Calculated properties

hcp Zn [P6<sub>3</sub>/mmc] by r2SCANh → volume 15 Å³/atom [measured: volume 15.21 Å³/atom (diffraction)]
rock-salt BaO [Fm-3m] by PET-OMat (a learned potential that was trained on PBE), at its own relaxed structure and not DFT's → volume 22 Å³/atom
Ba<sub>8</sub>Sn<sub>4</sub>S<sub>15</sub> [Pca2<sub>1</sub>] by HSE06 → volume 29 Å³/atom
cubic NaClO<sub>3</sub> by revPBE → volume 16 Å³/atom [measured: volume 14.12 Å³/atom (diffraction)]
PdIn [Pm-3m] by vdW-DF3-opt2 → volume 18 Å³/atom
CdI2-type CoBr<sub>2</sub> by LDA → volume 20 Å³/atom
CsLu7Se11 [Cmce] by r2SCAN+D4 → volume 28 Å³/atom [measured: volume 28.19 Å³/atom (293 K, diffraction)]
alpha-NbO<sub>2</sub> [I4<sub>1</sub>/a] by optB88-vdW → volume 12 Å³/atom [measured: volume 11.72 Å³/atom (diffraction)]